crystal & space group & method & r2SCAN Reuss-averaged bulk modulus at 300 K [GPa] & lab value \\
\hline
cubic aluminum arsenide & - & r2SCAN, Reuss's bound at 300 K & 74.3 & bulk modulus 77 GPa (zincblende) \\
CaIr$_6$Si$_4$ (calcium iridium silicide) & P$\bar{6}$m2 & r2SCAN, Reuss's bound at 300 K & 239.0 & - \\
calcite-type chromium borate & - & r2SCAN, Reuss's bound at 300 K & 199.9 & - \\
Cu3Cd2Zn & P63/mmc & r2SCAN, Reuss's bound at 300 K & 102.1 & - \\
NdBO3 & Pnma & r2SCAN, Reuss's bound at 300 K & 113.4 & - \\
PdBi intermetallic & P6$_3$/mmc & r2SCAN, Reuss's bound at 300 K & 93.8 & - \\
tetragonal tungsten disilicide & - & r2SCAN, Reuss's bound at 300 K & 225.9 & bulk modulus 222 GPa \\
Sr$_4$Re$_6$O$_{19}$ (strontium rhenium oxide) & I23 & r2SCAN, Reuss's bound at 300 K & 126.2 & - \\
PtHfO$_4$ (platinum hafnium oxide) & Imma & r2SCAN, Reuss's bound at 300 K & 173.2 & - \\
FeB-type manganese monoboride & - & r2SCAN, Reuss's bound at 300 K & 247.7 & - \\
Nd$_2$Zn$_6$SnGe$_2$ (neodymium zinc tin germanide) & Amm2 & r2SCAN, Reuss's bound at 300 K & 74.4 & - \\
Ru7Pd5As36 & P-3 & r2SCAN, Reuss's bound at 300 K & 116.4 & - \\
Re$_2$Al$_3$Si (rhenium aluminum silicide) & P4mm & r2SCAN, Reuss's bound at 300 K & 198.4 & - \\
B$_{21}$O$_{24}$N$_5$ & P312 & r2SCAN, Reuss's bound at 300 K & 16.3 & - \\
fergusonite gadolinium niobate & - & r2SCAN, Reuss's bound at 300 K & 128.4 & bulk modulus 164 GPa (powder, high-pressure X-ray diffraction) \\
Mg$_4$ZrN$_4$ (magnesium zirconium nitride) & P$\bar{1}$ & r2SCAN, Reuss's bound at 300 K & 107.8 & - \\
Dy3Cu3Sb4 & I-43d & r2SCAN, Reuss's bound at 300 K & 80.1 & - \\
TbReCo intermetallic & Cmcm & r2SCAN, Reuss's bound at 300 K & 137.3 & - \\
ZrV(BO3)2 & R-3 & r2SCAN, Reuss's bound at 300 K & 147.6 & - \\
Hf$_3$ZrNb$_2$Al$_2$ intermetallic & Pm & r2SCAN, Reuss's bound at 300 K & 120.7 & - \\
Ca4Al6O13 & I-43m & r2SCAN, Reuss's bound at 300 K & 98.6 & - \\
MgNiZn intermetallic & Cmcm & r2SCAN, Reuss's bound at 300 K & 88.3 & - \\
YPd$_3$Se$_4$ (yttrium palladium selenide) & Pm$\bar{3}$n & r2SCAN, Reuss's bound at 300 K & 93.7 & - \\
beta-brass (ZnCu) & - & r2SCAN, Reuss's bound at 300 K & 124.4 & bulk modulus 116.2 GPa (from measured elastic constants) \\
PaMnC2 & P4/nmm, no. 129 & r2SCAN, Reuss's bound at 300 K & 214.5 & - \\
ScRhB$_2$O$_6$ & R$\bar{3}$ & r2SCAN, Reuss's bound at 300 K & 184.0 & - \\
Hf$_2$Mn$_3$Co intermetallic & P4$_3$32 & r2SCAN, Reuss's bound at 300 K & 112.2 & - \\
samarium oxyfluoride & R$\bar{3}$m & r2SCAN, Reuss's bound at 300 K & 133.1 & - \\
CaPd$_2$As$_2$ (calcium palladium arsenide) & I4/mmm & r2SCAN, Reuss's bound at 300 K & 89.8 & - \\
calcium ferrite-type CaAl2O4 & Pnma & r2SCAN, Reuss's bound at 300 K & 194.8 & - \\
Fe$_2$Ni intermetallic & Cmcm & r2SCAN, Reuss's bound at 300 K & 175.6 & Fe2Ni (alloy, Fm-3m): bulk modulus 101.6 GPa (298 K, adiabatic) \\
barium magnesium fluoride & Cmc2$_1$ & r2SCAN, Reuss's bound at 300 K & 55.6 & bulk modulus 60.65 GPa (orthorhombic, 293 K, adiabatic, Hill average of single-crystal constants, ultrasonic pulse) \\